r2SCAN+SOC predicts that V₃NbRu₂ [P4/mmm, no. 123] has an atomic volume of 14.1 Å³/atom.
HSE06+D3(BJ) gives CF₅NS₂ [P1̄, no. 2] (at p = 3 GPa) an atomic volume of 12.8 Å³/atom. As measured, CF5NS2 (P-1) at ambient pressure has a volume of 15.72 Å³/atom (diffraction).
SevenNet-0 (machine-learned potential) predicts that BaPtAu₄ [Cmmm, no. 65] has an atomic volume of 22.5 Å³/atom.
PET-OMAD-S (machine-learned potential) gives In4BSb5 [Imm2] an atomic volume of 30.5 Å³/atom.
MACE-MPA-0+D3(BJ) (machine-learned potential) predicts that CdHgZn₂TeSe₃ [Cm, no. 8] has an atomic volume of 27.3 Å³/atom.
HSE06 predicts that ZnGaAsS [R3m, no. 160] has an atomic volume of 21.5 Å³/atom.
rVV10 predicts that HfZrTiTe5S [P1] has an atomic volume of 29.2 Å³/atom.
r2SCAN+D3(BJ) predicts that RbZnAs [P6₃/mmc, no. 194] has an atomic volume of 27.6 Å³/atom.
r2SCAN predicts that NiSn [P6₃/mmc, no. 194] (under uniaxial strain of -0.75% in the [0001] direction) has an atomic volume of 17.0 Å³/atom. Measurements on unstrained NiSn (P63/mmc) find a volume of 18.18 Å³/atom (diffraction).
PBEsol predicts that Cu2ZnSiSeSTe2 [Cm] has an atomic volume of 22.4 Å³/atom.
r2SCAN gives Ti₂NbSi₂ [P4/mbm, no. 127] an atomic volume of 15.3 Å³/atom.
PBEsol gives Pb₄Sn₂S₃Se₃ [C2/m, no. 12] an atomic volume of 26.3 Å³/atom.
WC predicts that ordered Si₀.₅Ge₀.₂₅Sn₀.₂₅ [R3m, no. 160] (at p = 4 GPa) has an atomic volume of 22.8 Å³/atom.
LDA predicts that TiSi₃C₄ [Pmm2, no. 25] (-0.5% isotropic strain within the (001) plane) has an atomic volume of 10.6 Å³/atom.
HISS predicts that tetragonal WO₃ [P4/ncc, no. 130] (+2% isotropic strain within the (001) plane) has an atomic volume of 13.9 Å³/atom. In experiments on unstrained WO3 (P4/ncc), the volume is 13.74 Å³/atom (diffraction).
r2SCAN predicts that RbLi2BiBr6 [R-3] has an atomic volume of 35.3 Å³/atom.
r2SCAN predicts that HfAu₄ [I4/m, no. 87] has an atomic volume of 17.8 Å³/atom.
spline MEAM (force field) gives omega-phase Ti (under uniaxial strain of +2.4% in the [11̄00] direction) an atomic volume of 17.4 Å³/atom. In experiments on unstrained Ti (P63/mmc), the volume is 17.66 Å³/atom (diffraction).
r2SCAN predicts that MoN2 [P-6m2] has an atomic volume of 9.5 Å³/atom.
HSE06 gives RuPtO₄ [Cmmm, no. 65] an atomic volume of 10.5 Å³/atom.
PBEsol+D3(BJ) predicts that MgAlBF8 [Cm] has an atomic volume of 12.0 Å³/atom.
LAK predicts that ordered Mo₀.₅W₀.₅Ge₂ [Cmmm, no. 65] has an atomic volume of 15.4 Å³/atom.
PET-OMat-S (machine-learned potential) predicts that hexagonal Mn₃Ge [P6₃/mmc, no. 194] (+0.8% isotropic strain within the (0001) plane) has an atomic volume of 11.9 Å³/atom.
r2SCAN gives CsCaP [P4/nmm] (+0.5% biaxial strain in the (001) plane) an atomic volume of 35.1 Å³/atom.